Computed values

Task: estimate the r²SCAN result for a two-dimensional structure of Br₈FeZn₃.
Answer: theoretical band gap 0.00 eV

Q: What does HSE06@PBE give for Ba2InTaO6 [P4/mmm] (-1% biaxial strain in the (110) plane)?
A: The theoretical band gap is 2.21 eV.

Q: What does GGA-PBEsol give for ordered GeS₀.₅Se₁.₅ [C2, #5]?
A: The theoretical band gap is 1.44 eV.

Task: estimate the WC result for L12 Pt3Ge [Pm-3m].
Answer: theoretical band gap 0.00 eV

Q: What does RPBE give for C₂Ge₂PbSi₃ [Cm, #8]?
A: The theoretical band gap is 0.00 eV.

Q: What does PBEsol+D3(BJ) give for Cl₆GeK₂Sn [Pm, #6] ((100) plane strained biaxially by +0.75%)?
A: The theoretical band gap is 2.99 eV.

Q: What does LDA give for AlInO₄Zn [Imma, #74]?
A: The theoretical band gap is 2.10 eV.

Measurements on PbS (Fm-3m) at ambient pressure find a band gap of 0.41 eV (bulk).
Task: estimate the GW (G₀W₀@PBE) result for galena (PbS) [Fm-3m] (at 1 GPa).
Answer: theoretical band gap 0.69 eV

Task: estimate the HSE06@PBE result for S₂Se₃TeZn₆ [P3m1, #156] ([0001]–[11̄00] shear strain: +1.5%).
Answer: theoretical band gap 1.17 eV

Q: What does GGA-PBEsol give for C₂CrN₃Zr₄ [I4/mmm, #139]?
A: The theoretical band gap is 0.00 eV.

Q: What does GGA-PBE give for N₆TiZr₅ [Pmmm, #47]?
A: The theoretical band gap is 0.00 eV.

Q: What does rVV10 give for ordered SnS₀.₅Se₀.₅ [Pmn2₁, #31] (at 4 GPa)?
A: The theoretical band gap is 0.52 eV.

Task: estimate the revTPSS result for Zr3NbC4 [R-3m] (+2% biaxial strain in the (0001) plane, other dimensions held).
Answer: theoretical band gap 0.00 eV

Task: estimate the optB86b-vdW result for PPb₂S₆Sc [Fm3̄m, #225] (at 4 GPa).
Answer: theoretical band gap 0.00 eV

Q: What does HSE06@PBE give for GeN₄SiZn₂ [Pc, #7] ((001) plane strained biaxially by -1%)?
A: The theoretical band gap is 4.35 eV.

Q: What does GGA-PBE give for HfGeO₄ (hafnium germanate) [Cmmm, #65] (uniaxial strain ∥ [010]: +1.5%, transverse dimensions constant)?
A: The theoretical band gap is 1.48 eV.

Q: What does GGA-PBEsol give for Ti2NbC2N [I4mm] (-4.5% uniaxial strain along [100], other dimensions held)?
A: The theoretical band gap is 0.00 eV.

Task: estimate the GGA-PBEsol result for Al₂Bi₂Ga₃Sb₃ [R3m, #160] ((0001) plane strained biaxially by -2%).
Answer: theoretical band gap 0.00 eV

Task: estimate the GGA-PBEsol result for Pb₂S₄Sn [Ama2, #40].
Answer: theoretical band gap 1.62 eV

Q: What does GLLB-SC give for B₃NP₂ [Imm2, #44] (biaxially strained by +3% in the (100) plane, cell otherwise fixed)?
A: The theoretical band gap is 0.95 eV.

Task: estimate the PBE+rVV10L result for GeO₄Zn₃ [Cm, #8] (at 3 GPa).
Answer: theoretical band gap 0.29 eV

In experiments on unstrained O6Sr2TeZn (C2/m), the band gap is 4.14 eV (powder, 298 K, diffuse reflectance).
Q: What does PBE+D3 give for O₆Sr₂TeZn [C2/m, #12] ((001) plane strained biaxially by +1.5%)?
A: The theoretical band gap is 1.39 eV.

Task: estimate the HSE06@PBE result for Sb2Se2Te [R-3m] (-0.5% uniaxial strain along [1-100]).
Answer: theoretical band gap 0.44 eV

Q: What does HSE06@PBE give for CaO₃Zn₂ [P3m1, #156]?
A: The theoretical band gap is 2.75 eV.

Task: estimate the GGA-PBE result for Sn3Ge2SiN8 [Pm] (-1.5% uniaxial strain along [100]).
Answer: theoretical band gap 0.84 eV

Task: estimate the LDA result for ordered NaBr₀.₇₅Cl₀.₂₅ [Pm3̄m, #221] (at 2 GPa).
Answer: theoretical band gap 4.27 eV

Task: estimate the HSE result for ordered AlSb₀.₂₅As₀.₇₅ [P4̄3m, #215] (-3% uniaxial strain parallel to [001]).
Answer: theoretical band gap 1.27 eV

Task: estimate the GFN1-xTB (tight binding) result for ordered Sn₀.₂Si₀.₈C [Imm2, #44] (biaxially strained by +1% in the (001) plane, cell otherwise fixed).
Answer: theoretical band gap 1.83 eV

Task: estimate the GGA-PBEsol result for Ge₃Si₂Sn [Cc, #9] ((001) plane strained biaxially by +0.75%).
Answer: theoretical band gap 0.26 eV

Task: estimate the r²SCAN result for GeO₆Si₂ [C222, #21].
Answer: theoretical band gap 4.96 eV

Q: What does HSE06@PBE give for Al₂GaInO₆ [R3, #146] (uniaxial strain ∥ [112̄0]: +3%, transverse dimensions constant)?
A: The theoretical band gap is 4.19 eV.

Q: What does GW (G₀W₀@LDA) give for ZrNF (zirconium nitride fluoride) [F4̄3m, #216]?
A: The theoretical band gap is 4.62 eV.